First-principles data

DFT-r2SCAN run on Mn5ZnGa4 (P-1) finished: formation energy per atom = -0.20 eV atom⁻¹
r²SCAN+rVV10 run on monazite-type thorium(IV) silicate finished: formation energy per atom = -3.67 eV atom⁻¹ [experiment: formation enthalpy = -2110.8 kJ/mol (huttonite, 298.15 K)]
DFT-r2SCAN run on Nb8Fe (Fmmm) finished: formation energy per atom = 0.05 eV atom⁻¹
HSEsol run on Zn2AlO2N (Cmc21) finished: formation energy per atom = -1.65 eV atom⁻¹
r²SCAN+U run on MnVO4 (Cmcm) finished: formation energy per atom = -2.19 eV atom⁻¹
r²SCAN+rVV10 run on CaBe2N2 (I4/mcm) finished: formation energy per atom = -1.32 eV atom⁻¹
DFT-r2SCAN run on tungsten aluminium boride MAB phase finished: formation energy per atom = -0.33 eV atom⁻¹
DFT-r2SCAN run on ZrTiN2 (P4/mmm) finished: formation energy per atom = -1.86 eV atom⁻¹
r²SCAN+rVV10 run on AgSnTe2 (P4/mmm) finished: formation energy per atom = -0.14 eV atom⁻¹
r²SCAN+rVV10 run on germanium disulphide (Ibam) finished: formation energy per atom = -0.36 eV atom⁻¹ [experiment: GeS2 (P21/c): formation enthalpy = -125 kJ/mol (at 298 K, by fluorine bomb calorimetry)]
vdW-DF3-opt2 run on Cd2SiTe4 (I-4) finished: formation energy per atom = -0.22 eV atom⁻¹
r²SCAN0 run on YSnF7 (P21) finished: formation energy per atom = -3.60 eV atom⁻¹
r²SCAN+rVV10 run on InSnTe3 (R-3) finished: formation energy per atom = -0.27 eV atom⁻¹
DFT-HSE06 run on Hf2ON2 (P1) finished: formation energy per atom = -2.32 eV atom⁻¹
DFT-r2SCAN run on AgZn3 (P-6m2) finished: formation energy per atom = -0.02 eV atom⁻¹ [experiment: AgZn3 (P63/mmc): formation enthalpy = -0.0564 eV/atom (298 K)]
DFT-r2SCAN run on ordered Hf0.5Zr1.5C (P-3m1) finished: formation energy per atom = -0.70 eV atom⁻¹
r²SCAN+rVV10 run on Tl3AlCl6 (Cmc21) finished: formation energy per atom = -1.46 eV atom⁻¹
DFT-r2SCAN run on AgCdAlTe3 (Cm) finished: formation energy per atom = -0.46 eV atom⁻¹
r²SCAN+U run on Ti2VO5 (C2/c) finished: formation energy per atom = -3.04 eV atom⁻¹
DFT-r2SCAN run on Ce2Tc (Pnma) finished: formation energy per atom = -0.12 eV atom⁻¹
r²SCAN+rVV10 run on Li2Sn2Se3 (R-3m) finished: formation energy per atom = -0.82 eV atom⁻¹
DFT-r2SCAN run on BaLa2O2 (P-3m1) finished: formation energy per atom = -2.22 eV atom⁻¹
DFT-r2SCAN run on Sr2Ca(BO3)2 (C2/c) finished: formation energy per atom = -3.11 eV atom⁻¹
DFT-HSE06 run on SmZnPO (R-3m) finished: formation energy per atom = -1.98 eV atom⁻¹